DFT results

ZrHf₂SiO₈ in #65 (keeping the Hf₂ZrTiO₈ lattice) was studied in LAK, where its conduction-band effective mass equals 1.05 m0.
Within PBE+D3(BJ), Al₄Ga₂As₃Sb₃ in #8 (+1.5% isotropic strain within the (100) plane) is found to have a conduction-band effective mass of 0.07 m0.
Sr6N2PSb in P4/mmm was studied in GGA-PBEsol (remark: doubtful: the gap is so narrow that the bands may be inverted), where its conduction-band effective mass equals 0.21 m0.
SnZnO₂ in #99 was studied in r²SCAN+rVV10, where its conduction-band effective mass equals 0.52 m0.
Within GGA-PBEsol, SrTiO3 in Pnma (on the lattice of SrHfO3) is found to have a conduction-band effective mass of 0.61 m0. When SrTiO3 (Pm-3m) is measured, the electron mass is 1.5 mₑ (a cyclotron mass, at a low temperature, by quantum oscillations, on electron-doped single crystals).
Within WC, AlYN₂ in #166 (keeping the YScN₂ lattice) is found to have a conduction-band effective mass of 0.35 m0.
lead niobate (PbNb₂O₆) in #146 (+0.5% isotropic strain within the (0001) plane) was studied in r²SCAN (remark: doubtful), where its conduction-band effective mass equals 5.32 m0.
Within GGA-PBEsol, RbBe2BO3F2 in R32 (-3% uniaxial strain along [0001], other dimensions held) is found to have a conduction-band effective mass of 0.54 m0.
YScSi2O7 in C2/c (C2 order with 33% unlike pairs) was studied in GGA-PBE, where its conduction-band effective mass equals 2.92 m0.
Al₅BN₆ in #156 (at a pressure of 10 GPa) was studied in r²SCAN, where its conduction-band effective mass equals 0.39 m0.
Within GGA-PBEsol, Sc₂Cu₂S₃Se in #5 is found to have a conduction-band effective mass of 0.95 m0.
Within GGA-PBE, TiHf₃O₈ in #21 (+1% isotropic strain within the (001) plane) is found to have a conduction-band effective mass of 1.04 m0.
SnSiC₂ in #186 was studied in SCAN, where its conduction-band effective mass equals 0.31 m0.
Within optB88-vdW, TaNbO5 in P2/m (+2.4% biaxial strain in the (001) plane, other dimensions held) is found to have a conduction-band effective mass of 1.27 m0.
Hf₂ZrPb₃O₉ in #8 was studied in LDA+U (remark: doubtful), where its conduction-band effective mass equals 0.35 m0.
Within r²SCAN, Sn2WSiO8 in R3m (at 1 GPa) is found to have a conduction-band effective mass of 0.71 m0.
Within WC, Ti₂SrCaO₆ in #99 (remark: doubtful) is found to have a conduction-band effective mass of 0.56 m0.
InBPSb in R3m was studied in PBE+D3(BJ) (remark: doubtful), where its conduction-band effective mass equals 0.34 m0.
Cd₃Mg₃S₅Se in #156 was studied in revPBE, where its conduction-band effective mass equals 0.19 m0.
cubic strontium difluoride in #225 (+1.6% isotropic strain within the (110) plane) was studied in PBE+D3(BJ), where its conduction-band effective mass equals 0.51 m0.
LaLuF6 in P2/m was studied in LAK, where its conduction-band effective mass equals 0.59 m0.
SnTiBa₂O₆ in #25 (-1.6% strain applied along the [001] axis) was studied in GGA-PBEsol, where its conduction-band effective mass equals 0.34 m0.
HfSn2SiO8 in Cmmm (-1.5% biaxial strain in the (001) plane) was studied in revTPSS, where its conduction-band effective mass equals 0.28 m0.
Within r²SCAN+rVV10, Sb₂SSeI₂ in #31 (+2.4% strain applied along the [010] axis) is found to have a conduction-band effective mass of 0.33 m0.